[PBEsol] GaAl₃PSb₃(0 1 0) surface (space group Cm), slab thickness = 10.6 Å: theoretical smallest direct gap = 0.820 eV
[r2SCAN] Pt₃In₂(0001) surface (space group P6₃/mmc), slab thickness = 13.7 Å (remark: doubtful): density of states within about 0.2 eV of the Fermi level = 0.369 states/eV per atom
[LDA] InGaN2 (space group P3m1), neutral N vacancy (next to 1 Ga and 3 In), 36-atom cell: mean outward shift of the defect site's first shell of neighbours = -0.090 Å, largest shift of a host atom = 0.173 Å
[SevenNet-l3i5 (machine-learned potential)] In₃AsSb₂(11-20) surface (space group P3m1), slab thickness = 4.5 Å: surface energy = 0.28 J/m2
[PBE0] C (space group Fmmm), ultrathin sheet, 1 ML: work function = 4.30 eV; vs experiment: C (graphene, P63/mmc): work function = 4.34 eV (monolayer, film)
[PBEsol] CSi₃ (space group P-4m2): lattice constant a = 3.409 Å, lattice constant c = 5.006 Å
[MACE-MPA-0 (machine-learned potential)] ordered Mo₀.₂₅W₀.₇₅Te₂, ultrathin sheet: energy of mixing from MoTe2 and WTe2 as such sheets = 1.213 meV/atom
[PBE+D3(BJ)] Hf₃ZrS₅Se₃ (space group Pm), neutral missing S atom (site 2 of 5), supercell size: 24 atoms: mean outward shift of the defect site's first shell of neighbours = 0.059 Å, largest shift of a host atom = 0.065 Å
[PBE] Ta2MoCo (space group Fm-3m): elastic Debye temperature = 345.8 K
[HSE06@PBE] BeZnO₂(11-20) surface (space group P3m1), slab thickness = 7.4 Å: theoretical smallest direct gap = 4.242 eV
[PBE] LaYO₃ (space group P-3m1), Ba dopant on a La site, 1 in every 6 substituted: lattice constant a = 3.860 Å, lattice constant c = 12.13 Å, mean distance from the doped site to its 7 nearest neighbours = 2.780 Å, change in volume per atom = 3.231 %
[r2SCAN] ZrTa₂Si₆(0 0 1) surface (space group C222), slab thickness = 20.1 Å (remark: doubtful: it includes the strain energy of another functional's geometry): surface energy = 2.46 J/m2